DFT results

We ran DFT (PBEsol) on SnSi₂O₆ [C222, No. 21] and found that its a is 5.217 angstrom, its cell parameter along the b axis is 9.554 angstrom, its c is 5.874 angstrom, its mass density is 3.073 g/cm3 and its average nearest-neighbor distance is 1.654 angstrom.
When cotunnite-type SnCl2 [Pnma] (+1.5% biaxial strain in the (100) plane) is calculated with rev-vdW-DF2, the a is 7.614 angstrom, the cell parameter along the b axis is 4.449 angstrom, the c is 9.325 angstrom, the mass density is 3.987 g/cm3, the average nearest-neighbor distance is 2.734 angstrom and the shortest bond length from Sn to its first coordination sphere is 2.696 angstrom. Experiment gives SnCl2 (Pnma) a = 7.793, b = 4.43, c = 9.207 Å (diffraction, on the paper's own axes). Experiment gives unstrained SnCl2 (orthorhombic, Pnma) a density of 3.95 g/cm³ (298 K).
We ran DFT (PBE) on ordered HgS₀.₂Se₀.₈ [R3m, No. 160] (uniaxial [0001] strain of -2%) and found that its atomic volume is 30.0 Å3/atom.
We ran revPBE on HfNb₃N₄ [C2/c, No. 15] (remark: doubtful: it includes the strain energy of another functional's geometry) and found that its E_f is -1.12 eV atom⁻¹.
When TaZr₃Si₂Ge₂ [Pm, No. 6] is calculated with vdW-DF-cx (remark: doubtful: it includes the strain energy of another functional's geometry), the E_f is -0.74 eV atom⁻¹.
When chalcopyrite silver thiogallate (biaxially strained by +3% in the (001) plane) is calculated with PET-OMat-S (machine-learned potential), the atomic volume is 22.4 Å3/atom. Experiment gives unstrained AgGaS2 (I-42d) a volume of 21.15 Å³/atom (diffraction).
We ran rev-vdW-DF2 on GePbCSn [R3m] and found that its mass density is 7.034 g/cm3, its average nearest-neighbor distance is 2.358 angstrom, its a is 4.057 angstrom, its c is 20.39 angstrom and its average nearest-neighbor distance at the 3-coordinate Pb site is 2.444 angstrom.
We ran DFT (PBEsol) on Hf2ZrMoN4 [P3m1] and found that its D(E) averaged from about 0.2 eV below to about 0.2 eV above EF is 0.404 states/eV per atom.
When BaInP [I41md] (at 4.5 GPa) is calculated with DFT (PBEsol), the a is 4.642 angstrom, the c is 14.68 angstrom, the mass density is 5.946 g/cm3, the average nearest-neighbor distance is 2.763 angstrom, the shortest bond length from Ba to its first coordination sphere is 3.271 angstrom and the longest Ba bond length in the first coordination shell is 3.555 angstrom.
We ran rVV10 on GeTe (germanium monotelluride) [Pnma, No. 62] and found that its computed smallest direct gap is 0.715 eV.
We ran RPBE on Au₃In₃N₂Sb₂ [P4mm, No. 99] (pressurized to 2 GPa) and found that its computed electronic band gap is 0.00 eV.
When LuNi₂Si₂ [I4/mmm, No. 139] (using the HfNi₂Si₂ cell parameters) is calculated with DFT (PBE), the (ρλ)_c is 6.524 10⁻¹⁶ Ω m².
When rutile chromium dioxide (biaxially strained by -1.6% in the (110) plane) is calculated with PET-OMat-S (machine-learned potential), the strain energy per atom is 8.663 meV per atom and the mean in-plane stress (negative in compression) is -9.064 GPa.
When TiMo₃Te₈ [P6̄m2, No. 187] is calculated with rev-vdW-DF2, the D(E) averaged from about 0.4 eV below to about 0.4 eV above EF is 0.295 states/eV per atom.
We ran DFT (PBEsol) on a nanosheet of PbS (lead(II) sulfide) and found that its E_vac − E_CBM is 2.88 eV.
We ran HSE06 hybrid DFT on ordered Ge₀.₁₂₅Si₀.₈₇₅ [Cm, No. 8] (pressurized to 0.5 GPa) and found that its computed electronic band gap is 1.15 eV.